We ran rigid-ion Morse (force field) on rhombohedral MgZn6O7 (space group R3m) (remark: without LO-TO splitting) and found that its highest Γ-point phonon frequency is 702 cm^-1.

We ran PET-OMat-S (machine-learned potential) on PbMg2N2 (space group P-3m1) (on the lattice of CaMg2N2) (remark: without LO-TO splitting) and found that its highest Γ-point phonon frequency is 505 cm^-1.

When NiSi2 (space group Fm-3m) is calculated with MACE-MPA-0 (machine-learned potential) (remark: without LO-TO splitting), the highest Γ-point phonon frequency is 269 cm^-1.

When monoclinic WMo6CrN8 (space group Pm) is calculated with PET-OMat-S (machine-learned potential) (remark: without LO-TO splitting), the highest Γ-point phonon frequency is 636 cm^-1.

We ran r²SCAN on tetragonal GaAlP2 (space group P-4m2) (remark: without LO-TO splitting) and found that its highest Γ-point phonon frequency is 437 cm^-1.

We ran GGA-PBEsol on tetragonal Ga2PAs (space group P-4m2) (+1% biaxial strain in the (100) plane) (remark: without LO-TO splitting) and found that its highest Γ-point phonon frequency is 352 cm^-1.

When Al2O3 (R-3c) is measured, the highest zone-centre phonon is 751 cm⁻¹ (corundum, ceramic, Raman backscattering). When α-Al2O3 (space group R-3c) is calculated with GGA-PBE (remark: without LO-TO splitting), the highest Γ-point phonon frequency is 720 cm^-1.

We ran GGA-PBE on InGa2PAs2 (space group P3m1) (+2% uniaxial strain along [11-20]) (remark: without LO-TO splitting) and found that its highest Γ-point phonon frequency is 311 cm^-1.